Simulation summary

Formula & Symmetry & System & Method & Result & expt. \\
\hline
D03 Fe3Ge & - & +1.5% strain applied along the [111] axis & MS2 & density of states within about 0.2 eV of the Fermi energy 0.810 states/eV per atom; average vF 3.360 10⁵ m/s; spin polarization ratio near the Fermi energy -29.30 %; maximum spin magnetic moment on a single atom 2.423 μ_B; strain energy per atom 2.094 meV/atom; uniaxial stress σ (positive in tension) 1.170 GPa & unstrained Fe3Ge (Pm-3m): ordered moment = 2.2 μB (for Fe, by magnetisation measurements) \\
CoSr2PO6 & Fm-3m, cubic & - & BLYP & density of states within about 0.2 eV of the Fermi energy 0.385 states/eV per atom; spin polarization ratio near the Fermi energy -99.93 %; maximum spin magnetic moment on a single atom 2.770 μ_B & - \\
MnGe2 & I4/mmm, tetragonal & - & r²SCAN & density of states within about 0.2 eV of the Fermi energy 0.567 states/eV per atom; average vF 6.029 10⁵ m/s; spin polarization ratio near the Fermi energy -25.15 %; maximum spin magnetic moment on a single atom 3.406 μ_B & - \\
MnV5Si2 & P-4m2, tetragonal & -0.75% strain applied along the [001] axis & GGA-PBEsol & density of states within about 0.2 eV of the Fermi energy 0.702 states/eV per atom; strain energy per atom 0.923 meV/atom; uniaxial stress σ (positive in tension) -3.152 GPa & - \\
NiPt2Fe & P4/mmm, tetragonal & +1.5% biaxial strain parallel to (001), zero out-of-plane strain & r²SCAN+SOC & density of states within about 0.2 eV of the Fermi energy 0.620 states/eV per atom; maximum spin magnetic moment on a single atom 3.459 μ_B; maximum absolute site-resolved orbital moment m_orb 0.076 μ_B & - \\
NbTaSi3C5 & P3m1, trigonal & +2% strain applied along the [1-100] axis & r²SCAN & density of states within about 0.2 eV of the Fermi energy 0.298 states/eV per atom; strain energy per atom 5.308 meV/atom; uniaxial stress σ (positive in tension) 7.241 GPa & - \\
Sr5Ag & P4/mmm & -2% biaxial strain in the (100) plane & r²SCAN+SOC & density of states within about 0.2 eV of the Fermi energy 1.000 states/eV per atom & - \\
Ir4Fe3 & I4/mmm, tetragonal & - & SOGGA & density of states within about 0.2 eV of the Fermi energy 1.131 states/eV per atom; spin polarization ratio near the Fermi energy -8.04 %; maximum spin magnetic moment on a single atom 2.257 μ_B & - \\